DFT results

HSE06 predicts that Cd2C3 (No. 12) has a calculated E_gap of 0.91 eV. DD-r²SCANH predicts that ordered CuAlSe0.5S1.5 (No. 6) has a calculated E_gap of 4.61 eV. HISS predicts that V2NbC2 (C2/c) has a calculated E_gap of 0.00 eV. DD-r²SCANH gives BeMg4Se5 (I-4) (on the lattice of BeCd4Se5) a calculated E_gap of 4.28 eV. LDA gives Nb2Rh4ZnHg (Cmmm) a calculated E_gap of 0.00 eV. HSE06 gives SrLaAg2Bi2 (No. 164) a calculated E_gap of 0.00 eV. HSE12 gives ScAl2N3 (No. 156) (under an applied pressure of 12 GPa) a calculated E_gap of 4.55 eV. r²SCAN+rVV10 gives PdSe2F (No. 20) a calculated E_gap of 0.00 eV. HSE06 gives TiTa2C3 (C2/m) a calculated E_gap of 0.00 eV. r2SCAN gives PbHOBr (No. 186) a calculated E_gap of 3.37 eV. vdW-DF-C09 predicts that Sc4GaB3O12 (No. 2) has a calculated E_gap of 3.46 eV. LC-ωPBE gives KLaTi2O6 (No. 44) a calculated E_gap of 8.95 eV. HSE12s+SOC gives GeSi6C (No. 160) (under an applied pressure of 10 GPa) a calculated E_gap of 0.00 eV. r²SCAN+D3(BJ) predicts that ordered Mg0.25Zn0.75S0.5Se0.5 (No. 160) (ε = +1% along [0001], all other strain components zero) has a calculated E_gap of 2.06 eV. r²SCAN+D3(BJ) gives strontium peroxide (No. 63) a calculated E_gap of 3.04 eV. TASK predicts that Zn2SeTe (R3m) (+3% biaxial strain in the (0001) plane, other dimensions held) has a calculated E_gap of 1.81 eV. In experiments on unstrained ZnSe0.5Te0.5 (alloy, F-43m), the band gap is 2.3 eV. HSE06 predicts that LaTeF (No. 194) has a calculated E_gap of 1.66 eV. HSE06 gives ordered Ba0.2Sr0.6Ca0.2O (No. 8) a calculated E_gap of 4.11 eV. rev-vdW-DF2 predicts that Pt2Al3 (I4/mmm) (on the lattice of Co2Al3) has a calculated E_gap of 0.00 eV. GW (G₀W₀@r²SCAN) gives Ba4BiAsO8 (No. 65) (lattice parameters set to Ba4BiSbO8 values) a calculated E_gap of 2.80 eV. rev-vdW-DF2 gives Li2ZrI6 (R-3) a calculated E_gap of 1.75 eV. HSE06 predicts that InB2NSb2 (No. 8) has a calculated E_gap of 0.00 eV. HSE06 predicts that Al2Rh (Pmmm) (on the lattice of Al2Cu) (remark: doubtful: it relaxed to a cell whose proportions differ from the given one's by over 8%) has a calculated E_gap of 0.00 eV. evGW@r²SCAN gives KIrS2 (R3m) (+3% uniaxial strain along [0001], other dimensions held) a calculated E_gap of 2.26 eV. HSE06 gives KF2H (P63/mmc) a calculated E_gap of 8.75 eV. PBEsol+SOC predicts that ZrPt3B (No. 221) has a calculated E_gap of 0.00 eV. LDA gives HfNbCr4 (F-43m) (+3% biaxial strain in the (110) plane, other dimensions held) a calculated E_gap of 0.00 eV. LDA gives HfMoGa (No. 107) a calculated E_gap of 0.00 eV. HISS+SOC predicts that chalcopyrite copper gallium telluride (No. 122) (+3% strain applied along the [100] axis) has a calculated E_gap of 1.48 eV. In the lab, unstrained CuGaTe2 (I-42d) shows a band gap of 1.2 eV. HSE06 gives CuAlGaS3Br (No. 8) a calculated E_gap of 2.49 eV. OFR2 predicts that Hf3TiSn2 (Fmm2) (on the lattice of Hf3TiGe2) has a calculated E_gap of 0.00 eV. r2SCAN predicts that MgZrRhZn (F-43m) has a calculated E_gap of 0.00 eV.